Computed values

## K$_{2}$SCl$_{6}$ (space group Fm$\bar{3}$m, No. 225)
DFT-PBEsol results
E$_{form}$: -1.07 eV atom⁻¹

## TaRhCu4 (space group F-43m), neutral Rh vacancy, 24-atom cell, from the pure elements
DFT-PBEsol results
defect formation enthalpy ΔH$_{f}$: 3.51 eV

## Rh$_{6}$CoPt$_{2}$ (space group C2/m, No. 12)
r²SCAN+rVV10 results
electronic DOS in a window of about ±0.2 eV centered on the Fermi energy: 1.224 states/eV per atom
DOS spin polarization near E$_{F}$: 7.08 %
largest single-site spin moment (m$_{max}$): 2.298 μB

## ordered W$_{0.875}$Mo$_{0.125}$ (space group R$\bar{3}$m, No. 166), tantalum substitutional on molybdenum (Ta$_{\mathrm{Mo}}$), 1/4 substitution
DFT (r2SCAN) results
length of lattice vector a: 8.973 Å
c-axis lattice parameter: 10.99 Å
mean distance between the dopant and its 8 nearest neighbours: 2.766 Å
relative change in volume per atom: 0.386 %

## Y$_{2}$Cu$_{2}$Ga (100) (space group Immm, No. 71), 4.1 Å thick
PET-OMAD-S (machine-learned potential) results
surface energy γ: 1.30 J/m²

## La$_{4}$Sn$_{2}$O (100) (space group I4/mmm, No. 139), 12.1 Å thick
hybrid DFT (HSE06) results
calculated band gap: 0.00 eV

## TiSn$_{3}$S$_{8}$ (space group P2/m, No. 10), nanosheet, 2-layer-thick film
rev-vdW-DF2 results
electron affinity (EA): 6.20 eV

## Li$_{2}$LaYTe$_{4}$ (space group P2/m, No. 10), neutral yttrium antisite on the lithium site (Y$_{\mathrm{Li}}$) (site 1 of 2), pure-element reservoirs, 32-atom supercell
PET-OMat-S (machine-learned potential) results
defect formation enthalpy ΔH$_{f}$: -0.47 eV

## Bi$_{4}$SeS$_{2}$Te$_{3}$ (space group Pm, No. 6)
rev-vdW-DF2 results
energy of mixing ΔE$_{mix}$ (reference states: Bi$_{4}$Se$_{3}$Te$_{3}$ and Bi$_{4}$S$_{3}$Te$_{3}$, both in space group R3m): 0.713 meV atom⁻¹

## Ti3VCo4 (space group P4/mmm), (110) surface, 4.1 Å film
DFT-PBEsol results
work function φ: 4.22 eV

## wurtz-stannite Ag$_{2}$CdSiS$_{4}$, antimony substitutional on cadmium (Sb$_{\mathrm{Cd}}$), 1/4 substitution
HISS results
calculated largest gap near E$_{F}$: 1.574 eV
calculated HOMO-LUMO energy gap ΔE$_{HL}$: 1.574 eV
net spin magnetization integrated over the cell: 1 μB
largest single-site spin moment (m$_{max}$): 0.333 μB
measured: undoped Ag2CdSiS4 (Pmn21): band gap = 2.56 eV (powder, diffuse reflectance)

## Cr$_{3}$Pd$_{2}$ (110) (space group I4/mmm, No. 139), 3.9 Å thick
DFT (r2SCAN) results
electronic DOS in a window of about ±0.2 eV centered on the Fermi energy: 1.009 states/eV per atom

## BaPt$_{2}$GeBi (100) (space group P2$_{1}$/m, No. 11), 9.5 Å thick
DFT (r2SCAN) results
average distance from each atom to its closest neighbor: 2.674 Å
film thickness measured between the outermost atomic centers: 7.801 Å
min. internuclear distance: 2.419 Å

## rock-salt YP (space group Fm-3m)
DFT (LDA) results
electronic DOS in a window of about ±0.4 eV centered on the Fermi energy: 0.117 states/eV per atom

## Pd$_{3}$In (311) (space group Pm$\bar{3}$m, No. 221), 7.2 Å thick
hybrid DFT (HSE06) results
calculated band gap: 0.00 eV

## Na$_{2}$AuCoO$_{4}$ (space group Amm2, No. 38)
hybrid DFT (HSE06) results
remark: not the ground state
largest single-site spin moment (m$_{max}$): 1.745 μB